{"compound": "CaIrN", "space_group": "P42/mmc", "method": "PET-OMAD-S (machine-learned potential)", "remark": "doubtful: it relaxed to a cell whose proportions differ from the given one's by over 8%", "formation enthalpy [eV atom⁻¹]": -0.65}
{"compound": "ordered Zr₀.₅Hf₀.₅GeSb", "space_group": "No. 99", "system": "on the lattice of ZrNbGe2Sb2", "method": "DFT (r2SCAN)", "mean nearest-neighbour (NN) spacing [Å]": 2.807, "⟨d_NN⟩ (Hf site, 9-fold coordination) [Å]": 2.890}
{"compound": "Al₆PAs₄Sb", "space_group": "No. 25", "method": "MN12-SX", "calculated lowest direct bandgap [eV]": 1.726}
{"compound": "ordered Cs₁.₅Rb₀.₅AuP", "space_group": "No. 6", "method": "DD-r2SCANH", "calculated lowest direct bandgap [eV]": 1.819}
{"compound": "ordered Ga₀.₂₅Al₀.₇₅N", "space_group": "No. 115", "system": "+1% biaxial strain in the (100) plane", "method": "DFT-PBEsol", "elastic strain energy [meV atom⁻¹]": 2.812, "mean in-plane normal stress in the tension-positive convention [GPa]": 4.305}
{"compound": "Fe₃N₂", "space_group": "No. 139", "system": "-0.75% uniaxial strain along [100]", "method": "WC", "remark": "not the ground state", "net magnetic moment μ [μB per atom]": 0.00}
{"compound": "Cd2Zn2S3Se", "space_group": "Pmm2", "method": "Stillinger-Weber (force field)", "K_0 [GPa]": 71}
{"compound": "Au₂Ag₈InSb", "space_group": "No. 12", "system": "at 5 GPa", "method": "r2SCAN+D3(BJ)", "mean atomic volume [A^3/atom]": 17.2}
{"compound": "InYAl", "space_group": "No. 194", "method": "HSEsol+SOC", "electronic density of states near the Fermi level (within about 0.2 eV) [states/eV per atom]": 0.342}
{"compound": "Ca₂MgNSb", "space_group": "No. 123", "method": "DFT-PBEsol", "VRH shear modulus G [GPa]": 55.79, "E_VRH [GPa]": 131.2, "elastic modulus C11 [GPa]": 140.2, "elastic modulus C12 [GPa]": 17.00, "elastic modulus C13 [GPa]": 39.36, "elastic modulus C33 [GPa]": 136.3}
{"compound": "Ba₂RuRhSn₂", "space_group": "No. 115", "method": "DFT-PBEsol", "remark": "without LO-TO splitting", "top zone-centre optical mode [cm⁻¹]": 210}
{"compound": "ordered BeSiP₀.₅Sb₁.₅", "space_group": "No. 5", "system": "on the lattice of Be2Si2PAs3", "method": "r2SCAN-L", "calculated VBM–CBM gap [eV]": 0.40}
{"compound": "Zn₂SnTe₂Se₂", "space_group": "No. 3", "method": "PBEsol+U", "mixing energy relative to Zn₂SnSe₄ and Zn₂SnTe₄ in the P4̄2m structure [meV atom⁻¹]": 15.03}
{"compound": "LiAgLuBiTe₄", "space_group": "No. 10", "method": "MS2", "remark": "doubtful: it includes the strain energy of another functional's geometry", "mixing energy relative to Li₂LuBiTe₄ and Ag₂LuBiTe₄ in the P2/m structure [meV atom⁻¹]": -20.47}
{"compound": "zinc-blende ZnSe", "space_group": "F-43m", "method": "DFT (LDA)", "formation enthalpy [eV atom⁻¹]": -0.67, "experiment": "formation enthalpy = -38 kcal/mol (298 K)"}
{"compound": "hexagonal GaTe", "space_group": "P63/mmc", "method": "rVV10", "remark": "without LO-TO splitting", "top zone-centre optical mode [cm⁻¹]": 265, "experiment": "GaTe (P63/mmc): highest zone-centre phonon = 287.3 cm⁻¹ (film, 9 nm, Raman)"}
{"compound": "ordered Hf₀.₅Zr₀.₅Ni₂B₂", "space_group": "No. 65", "system": "+2.4% shear strain between [001] and [010]", "method": "PET-MAD-S 1.6 (machine-learned potential)", "elastic strain energy [meV atom⁻¹]": 2.770, "shear stress τ [GPa]": 3.706}
{"compound": "VSn", "space_group": "I4/mmm", "method": "rev-vdW-DF2", "mean atomic volume [A^3/atom]": 19.6}
{"compound": "Hf2FeZn3", "space_group": "R-3m", "method": "DFT-PBEsol", "transverse elastic wave velocity in the polycrystal [km/s]": 2.579, "Debye temperature from elastic wave velocities [K]": 345.8}
{"compound": "ScRhZnAu", "space_group": "Pmmm", "method": "hybrid DFT (HSE06)", "electronic density of states near the Fermi level (within about 0.2 eV) [states/eV per atom]": 0.366, "mean carrier speed at the Fermi energy [10⁵ m/s]": 6.172}
{"compound": "cobalt diarsenide (CoAs₂)", "space_group": "No. 14", "method": "PET-OMat-S (machine-learned potential)", "mean atomic volume [A^3/atom]": 15.7, "experiment": "volume = 15.42 Å³/atom (diffraction)"}
{"compound": "CrIn₄", "space_group": "No. 229", "method": "PBEsol+DMFT", "calculated VBM–CBM gap [eV]": 0.00}
{"compound": "Cs2TeI4", "space_group": "I4/mmm", "method": "HISS", "conduction-band effective mass [m0]": 0.55}
{"compound": "NiCo₂Al₃", "space_group": "No. 123", "method": "PET-OMat-S (machine-learned potential)", "mean atomic volume [A^3/atom]": 11.8}
{"compound": "LuCu₂GaS₄", "space_group": "No. 82", "method": "DFT (r2SCAN)", "mean atomic volume [A^3/atom]": 20.4}
{"compound": "InAl3N2P2", "space_group": "P3m1", "method": "HISS", "mean atomic volume [A^3/atom]": 16.2}
{"compound": "indium vanadate (InVO₄)", "space_group": "No. 30", "method": "PET-OMat-S (machine-learned potential)", "isotropic average of the lattice thermal conductivity tensor at 300 K [W/(m·K)]": 3.849, "directionally averaged lattice thermal conductivity at 300 K without isotope scattering [W/(m·K)]": 3.852}
{"compound": "HfPd2", "space_group": "Immm", "system": "on the lattice of TaPd2", "method": "DFT (r2SCAN)", "lowest q = 0 optical phonon frequency ν_opt (minus sign if imaginary) [cm⁻¹]": 125.5, "electron-phonon interaction constant lambda": 0.329, "electronic mean free path ℓ at 300 K [nm]": 10.13}
{"compound": "Ca₂PF", "space_group": "No. 59", "method": "LDA (VWN)", "calculated lowest direct bandgap [eV]": 1.000}
{"compound": "InBi", "space_group": "P4/nmm", "system": "+2.4% biaxial strain in the (001) plane", "method": "DFT (r2SCAN)", "remark": "doubtful: it relaxed to a cell whose proportions differ from the given one's by over 8%", "lowest q = 0 optical phonon frequency ν_opt (minus sign if imaginary) [cm⁻¹]": 38.43}
{"compound": "TiTaN₂", "space_group": "No. 164", "system": "on the lattice of HfTaN2", "method": "DFT-PBEsol", "electronic density of states near the Fermi level (within about 0.2 eV) [states/eV per atom]": 0.592, "mean carrier speed at the Fermi energy [10⁵ m/s]": 3.320}
{"compound": "rutile tin dioxide", "space_group": "No. 136", "method": "TASK", "calculated VBM–CBM gap [eV]": 2.71, "experiment": "band gap = 3.7 eV (n-type)"}